Simulation summary

compound & space group & system & measured & functional & mean atomic volume [Å3/atom] \\
\hline
BaSr2RhO5 & Immm & - & - & PBEsol & 14.7 \\
C11H24Cl6In2Te2 & P-1 & - & - & r2SCAN+D3(BJ) & 13.4 \\
C6H14Cl4CoAs2 & P21/c & - & - & r2SCAN+rVV10 & 11.6 \\
LaPtPb2Si & I4mm & +2.4% uniaxial strain along [110] & - & r2SCAN & 24.9 \\
Rb2Ag2ZrSe4 & C222 & - & - & HSE06 & 31.1 \\
NaBiSTe & R3m & - & - & optPBE-vdW & 28.8 \\
CaMg2CdTe3Se & Cmcm & - & - & r2SCAN & 27.1 \\
lapieite (CuNiSbS3) & - & -1% biaxial strain in the (001) plane & - & r2SCAN & 18.5 \\
Ba2PbBi2 & Ibam & - & - & PBEsol & 41.7 \\
Y4FeNi3 & I4/mmm & - & - & SevenNet-l3i5 (machine-learned potential) & 19.4 \\
ordered In2Se0.5S0.5 & R-3m & at 1 GPa & - & PBEsol & 24.7 \\
Ta2Co & I4/mcm & -1% biaxial strain in the (110) plane & unstrained Ta2Co (I4/mcm): volume = 15.49 Å³/atom (diffraction) & PET-MAD-S 1.6 (machine-learned potential) & 15.2 \\
Be3Zn3SeTe5 & P3m1 & - & - & PBEsol & 24.1 \\
PtPd6Hg & P4/mmm & - & - & PBEsol & 15.2 \\
C4H6N6O3 & C2/c & at 4 GPa & C4H6N6O3 (C2/c) at ambient pressure: volume = 9.76 Å³/atom (100 K, diffraction) & r2SCAN+D3(BJ) & 8.0 \\
CdSc2SnO6 & R3 & - & - & PBEsol & 12.3 \\
Cu2ZnSiTe4 & Aem2 & - & - & PBEsol & 26.1 \\
PtNi3 & I4/mmm & spins alternating (100) planes & - & PBEsol & 11.6 \\
CrCo2Ge Heusler alloy & - & - & - & r2SCAN & 11.5 \\
Sb2O3 & P63mc & at 4 GPa & Sb2O3 (Fd-3m) at ambient pressure: volume = 17.10 Å³/atom (diffraction) & r2SCAN & 13.3 \\
Li2LaYS4 & I-4m2 & - & - & PBEsol & 21.6 \\
ordered Mg0.5Zn0.5S0.75Se0.25 & Cmm2 & - & - & GAM & 22.8 \\
CsCl-type PtAl & - & - & - & r2SCAN & 14.4 \\
Sr6In2O & Fm-3m & -0.5% uniaxial strain along [111] & - & HSE12s & 34.1 \\